Computed values

* Ge, -1.5% biaxial strain in the (001) plane: MACE-MPA-0 (machine-learned potential) average volume per atom 23.0 Å³/atom; vs experiment: unstrained Ge (Fd-3m): volume 22.64 Å³/atom (298 K, diffraction)
* wurtzite BP (space group P63mc): GGA-PBEsol hole eff. mass (directional harmonic avg.) 0.363 m0, arithmetic mean of the Voigt and Reuss shear moduli 163.7 GPa, Hill Young's modulus EH 371.8 GPa, elastic stiffness c11 412.7 GPa, elastic stiffness c12 63.25 GPa; vs experiment: BP (F-43m): shear modulus 157 GPa (polycrystal, derived from nanoindentation modulus and X-ray bulk modulus), Young's modulus 324 GPa
* ordered Ge0.25Si0.75 (space group P-4m2), +1.2% biaxial strain in the (110) plane: GGA-PBEsol average volume per atom 20.9 Å³/atom
* Mo2Ti (space group P-3m1): r²SCAN elastic stiffness c13 169.7 GPa, elastic stiffness c33 259.2 GPa, elastic stiffness c44 82.57 GPa, intraband plasma frequency ωp (isotropic average) 5.969 eV, basal-plane Drude plasma energy ħω_p 5.888 eV, c-axis Drude plasma frequency 6.126 eV
* MgHgSe2 (space group P3m1): GGA-PBE average volume per atom 28.8 Å³/atom
* Cu2TaTi (space group P-6m2): r²SCAN density of states within about 0.2 eV of the Fermi energy 0.959 states/eV per atom, Fermi velocity averaged over the Fermi surface 2.809 10⁵ m/s, intraband plasma frequency ωp (isotropic average) 4.523 eV, basal-plane Drude plasma energy ħω_p 4.361 eV, c-axis Drude plasma frequency 4.830 eV, orientation-averaged ρλ product 9.258 10⁻¹⁶ Ω m²
* BeZnS2 (space group P3m1): SevenNet-0 (machine-learned potential) average volume per atom 17.4 Å³/atom
* rock-salt AgCl: GGA-PBEsol K0 57 GPa; vs experiment: bulk modulus 44.2 GPa (single crystal, 298 K, from single-crystal elastic constants)
* NiSi3P4 (space group I-42m): SevenNet-0 (machine-learned potential) average volume per atom 17.7 Å³/atom; vs experiment: volume 17.22 Å³/atom (diffraction)
* zinc-blende CdSe (space group F-43m), at 4.5 GPa: PBE+D3 computed lowest direct bandgap 0.713 eV; vs experiment: CdSe (zincblende, F-43m) at ambient pressure: band gap 1.7 eV (300 K)
* GaAlP2 (space group P3m1): PET-MAD-S 1.6+D3(BJ) (machine-learned potential) average volume per atom 20.1 Å³/atom
* Pb3La (space group Pm-3m): optB88-vdW computed band gap 0.00 eV; vs experiment: band gap 0 eV (a metal, no gap)
* Pd2Ti (space group I4/mmm): GGA-PBEsol average volume per atom 14.9 Å³/atom
* HgCdMgS3 (space group P3m1): GGA-PBEsol lowest optical phonon frequency at Γ (imaginary shown as negative) 29.10 cm⁻¹
* Nb2VCN2 (space group P-6m2): r²SCAN density of states within about 0.2 eV of the Fermi energy 0.407 states/eV per atom, intraband plasma frequency ωp (isotropic average) 3.742 eV, basal-plane Drude plasma energy ħω_p 4.445 eV, c-axis Drude plasma frequency 1.581 eV, orientation-averaged ρλ product 15.00 10⁻¹⁶ Ω m², ρ0λ within the basal plane 10.73 10⁻¹⁶ Ω m²
* Nb2VHfN4 (space group P-6m2): GGA-PBE density of states within about 0.2 eV of the Fermi energy 0.268 states/eV per atom
* c-BN, +1% biaxial strain in the (111) plane: SevenNet-0 (machine-learned potential) E(ε) − E(0) 3.231 meV per atom, average in-plane stress (tensile positive) 8.643 GPa
* rock-salt NaI: GGA-PBEsol arithmetic mean of the Voigt and Reuss shear moduli 9.13 GPa, Hill Young's modulus EH 23.24 GPa, elastic stiffness c11 35.99 GPa, elastic stiffness c12 7.57 GPa, elastic stiffness c44 6.74 GPa, ν (Hill average) 0.273; vs experiment: shear modulus 8.59 GPa, Young's modulus 22 GPa, C11 30.35 GPa (single crystal), C12 8.8 GPa (NaCl structure, single crystal, 298 K, adiabatic, ultrasonic), C44 7.33 GPa (300 K), Poisson's ratio 0.272 (isotropic average of measured elastic constants)
* beta-cristobalite SiO2 (space group I-42d), +2% uniaxial strain along [001]: non-SCC DFTB (tight binding) E(ε) − E(0) 1.521 meV per atom, axial stress under uniaxial loading (tensile positive) 1.786 GPa
* Al2CaSe4 (space group I-4): GGA-PBEsol lowest optical phonon frequency at Γ (imaginary shown as negative) 77.28 cm⁻¹, relative permittivity εr (electronic contribution, averaged over directions) 6.069, zero-frequency electronic refractive index (directional average) 2.463, birefringence (ne − no) -0.113
* zinc-blende ZnSe (space group F-43m): GGA-PBEsol lattice parameter along the a axis 5.638 Å, ρ_calc 5.350 g cm⁻³, avg. NN distance rNN 2.441 Å, Zn–neighbour distance averaged over the 4 closest atoms 2.441 Å; vs experiment: a = 5.669 Å (zincblende, 298 K), density 5.263 g/cm³
* Cu2O (space group Pn-3m), at 16 GPa: GGA-PBEsol (remark: without LO-TO splitting) ω_max(Γ) 766 cm⁻¹; vs experiment: Cu2O (cuprite, Pn-3m) at ambient pressure: highest zone-centre phonon 605 cm⁻¹ (single crystal, infrared reflectance with Kramers-Kronig transformation)
* rock-salt TaC (space group Fm-3m), at 7.5 GPa: TPSS density of states within about 0.2 eV of the Fermi energy 0.306 states/eV per atom, Fermi velocity averaged over the Fermi surface 9.745 10⁵ m/s
* AlGaNP (space group Pmm2): rSCAN average volume per atom 15.1 Å³/atom
* Al, +2% uniaxial strain along [001], other dimensions held: GGA-PBE ρ0λ within the basal plane 5.136 10⁻¹⁶ Ω m², c-axis resistivity scaling figure of merit (ρ0λ) 4.964 10⁻¹⁶ Ω m², E(ε) − E(0) 2.165 meV per atom, axial stress under uniaxial loading (tensile positive) 2.231 GPa
* B2 YZn (space group Pm-3m), +3% uniaxial strain along [001], other dimensions held: MACE-MPA-0 (machine-learned potential) (remark: without LO-TO splitting) ω_max(Γ) 125 cm⁻¹
* ordered ZnTe0.75Se0.25 (space group P-43m): GGA-PBEsol K0 53 GPa
* CuW (space group P4/nmm): GGA-PBE average volume per atom 14.4 Å³/atom
* ordered Mg0.5Hg0.5S (space group P-4m2), -2% biaxial strain in the (001) plane: GGA-PBEsol longitudinal sound speed in the polycrystalline material 4.034 km s⁻¹, transverse sound velocity vt of the polycrystalline aggregate 1.758 km s⁻¹, Debye temperature (elastic) 205.9 K
* wurtzite ZnS (space group P63mc), at 5 GPa: PBE+D3 computed band gap 2.53 eV; vs experiment: ZnS (2H, P63mc) at ambient pressure: band gap 3.91 eV (2 K, gap at Gamma)
* AgCuAl (space group P3m1): GGA-PBEsol (remark: without LO-TO splitting) ω_max(Γ) 295 cm⁻¹
* Ga2AlP2As (space group Cm): GGA-PBEsol lowest optical phonon frequency at Γ (imaginary shown as negative) 87.89 cm⁻¹, relative permittivity εr (electronic contribution, averaged over directions) 10.49, directionally averaged lattice thermal conductivity κL at 300 K 29.63 W m⁻¹ K⁻¹, κl,avg (300 K, no isotope scattering) 30.22 W m⁻¹ K⁻¹, zero-frequency electronic refractive index (directional average) 3.239